DFT results

At the PBEsol on HSE06 bands level, n-type carriers in α-AlF3 (R-3c) shows a drift mobility μd at T = 300 K of 65 cm2/V·s, a density-of-states-weighted mobility at 300 K of 26 cm2/V·s, a D(300 K) of 1.7 cm²/s, a momentum scattering time (300 K) of 20 fs, a percentage of resistivity due to acoustic-phonon scattering, rounded to the nearest 5 percent of 0.00 and a conductivity mass (300 K) of 0.55 m0. At the HSE06 + spin-orbit coupling level, positive charge carriers (holes) in Sr5OS4 (I4) shows a maximum PF/τ at 300 K of 12 ×10¹⁰ W/(m K² s), a maximum PF/τ at 600 K of 36 ×10¹⁰ W/(m K² s) and a maximum PF/τ at 900 K of 55 ×10¹⁰ W/(m K² s). At the r2SCAN meta-GGA level, Nb2AlC MAX phase (P63/mmc) shows an electrical resistivity at 300 K of 16 uOhm cm. In experiments on it, the resistivity is 39 μΩ cm (295 K). According to r²SCAN+rVV10, BaGa2GeSe6 (P1) (at a temperature of 600 K) has a wavenumber below which modes carry 50% of the heat in a polycrystal with 100 nm grains of 30 cm^-1 and a wavenumber below which modes carry 90% of the heat in a polycrystal with 100 nm grains of 114 cm^-1. At the r²SCAN+rVV10 level, SiTeS (P2_1/c) shows a pressure shift rate of the highest-frequency vibrational mode of 1.7 cm-1/GPa, a γi of the highest-frequency mode of 0.04, a minimum Grüneisen coefficient of vibrational modes with wavenumbers of at least 50 cm-1 of -0.1 and an incompressibility of 14 GPa. According to r²SCAN+U, CaTiF5 (C2/c) has a single-axis rms displacement u_rms (Ca, 0 K) of 0.048 Å, a single-axis rms displacement u_rms (Ti, 0 K) of 0.041 Å and a single-axis rms displacement u_rms (F, 0 K) of 0.072 Å. At the r2SCAN meta-GGA level, BaCuP2O7 (P-1) (at 600 K) shows a κ_lat of 1.3 W/mK, a lattice thermal conductivity κ_pure of isotopically pure material of 1.3 W/mK, a κph with boundary scattering for 100 nm grains of 1.2 W/mK, a lattice thermal diffusivity αL of 0.45 mm²/s, a CV/V of 2.78 MJ/(m³ K) and a heat-capacity-weighted phonon–phonon linewidth in per cent of frequency of 5.2. At the HSE06 + spin-orbit coupling level, positive charge carriers (holes) in icosahedral boron arsenide (B6As) shows a 600 K Seebeck coefficient when doped to 1e+18 carriers per cubic centimeter of 572 uV/K, a 600 K Seebeck coefficient when doped to 1e+19 carriers per cubic centimeter of 379 uV/K, a 600 K Seebeck coefficient when doped to 1e+20 carriers per cubic centimeter of 227 uV/K and a 600 K Seebeck coefficient when doped to 1e+21 carriers per cubic centimeter of 165 uV/K. According to r²SCAN+rVV10, C3H10Mn2N2Se2 (Cmc21) has a first moment of the normalized nitrogen partial phonon density of states of 638 cm^-1, a first moment of the normalized hydrogen partial phonon density of states of 1709 cm^-1, a first moment of the normalized manganese partial phonon density of states of 166 cm^-1, a first moment of the normalized carbon partial phonon density of states of 805 cm^-1 and a first moment of the normalized selenium partial phonon density of states of 133 cm^-1. At the r2SCAN meta-GGA level, La3CuGeS7 (P6_3) shows a max. longitudinal piezo coefficient e of 0.67 C/m2, a maximum d33 over all directions of 14.1 pC/N, a largest piezoelectric shear constant d of 17.4 pC/N, a magnitude of the piezoelectric charge constant under hydrostatic pressure of 0.1 pC/N, a maximum longitudinal piezoelectric voltage coefficient g33* of 85.1 mV m/N and a (k_t²)_max of 3.1 %. At the r2SCAN meta-GGA level, Y2Cu2O2TeSe (P4mm) (remark: without LO-TO splitting) shows a highest phonon wavenumber at q = 0 (without LO–TO splitting) of 509 cm^-1. According to r2SCAN meta-GGA, In2SnTeO8 (Cmmm) (at a temperature of 600 K) has an upper cut-off frequency enclosing 50% of the integrated spectral thermal conductivity κ(ω) of 81 cm^-1 and an upper cut-off frequency enclosing 90% of the integrated spectral thermal conductivity κ(ω) of 213 cm^-1. At the r²SCAN+rVV10 level, RbMgI3 (Pnma) (remark: without LO-TO splitting) shows a highest phonon wavenumber at q = 0 (without LO–TO splitting) of 260 cm^-1. According to r2SCAN meta-GGA, Y2BeO4 (Pnma) has a highest LO frequency of the IR-active modes of 1091 cm^-1. According to r²SCAN+rVV10 and HSE06, Mg4MnTe4Se (I-4) has a C16 of 5.5 GPa. At the r2SCAN meta-GGA level, TaW3 (P2/m) shows a single-axis rms displacement u_rms (Ta, 298 K) of 0.047 Å and a single-axis rms displacement u_rms (W, 298 K) of 0.047 Å.